Computed values

| Compound | Space group | System | Theory | Calculated band gap [eV] | experimental value |
|---|---|---|---|---|---|
| hexagonal Sc2InSe | P6_3/mmc | - | hybrid DFT (HSE06) | 0.00 | - |
| Ag6Al | R-3 | - | hybrid DFT (HSE06) | 0.00 | - |
| orthorhombic MgPb2SSe2(010) slab | Imm2 | 8.8 Å film | hybrid DFT (HSE06) | 1.25 | - |
| tetragonal Ta5Sb4(001) slab | I4/m | 7.0 Å film | hybrid DFT (HSE06) | 0.00 | - |
| SnSe2 | R-3m | sheet, 2 layers | HSE06+D3 | 1.36 | bulk SnSe2 (CdI2 type, P-3m1): band gap 0.97 eV (single crystal, 300 K, indirect, forbidden transitions, optical absorption edge) |
| orthorhombic LiSi2As3 | Imm2 | - | HISS+SOC | 0.88 | - |
| cobalt diselenide | - | (001)-oriented film, about 10 Å thick, with S for the outermost Se | hybrid DFT (HSE06) | 0.00 | - |
| rhombohedral FeCo3(11-20) slab | R-3m | 3.7 Å film | DFT-PBEsol | 0.00 | - |
| orthorhombic ordered Mo0.75W0.25Se2 | Imm2 | - | GW (G₀W₀@r2SCAN) | 1.24 | - |
| tetragonal WPtAu(101) slab | P4/nmm | 8.1 Å film | r2SCAN+rVV10 | 0.00 | - |
| orthorhombic Ta2NbW3Mo6(001) slab | Immm | 6.7 Å film | HSEsol | 0.00 | - |
| tetragonal ZrBi | P4/nmm | - | DFT-PBEsol | 0.00 | - |
| orthorhombic WSSe | Pmma | 2D slab, 1 layer | r2SCAN+D3(BJ) | 1.78 | WSSe (P3m1): optical gap 1.89 eV (film, 1 layer, 4 K, reflectance contrast and photoluminescence) |
| CsAgBr2 | - | (100)-oriented film, about 10 Å thick, with Li for the outermost Ag | PBEsol+D3(BJ) | 2.96 | - |
| tetragonal In2NbVO8 | I-4 | - | DD-r2SCANH | 3.88 | - |
| hexagonal Mg3Ir2RhGa3 | P-62m | - | MS1 | 0.00 | - |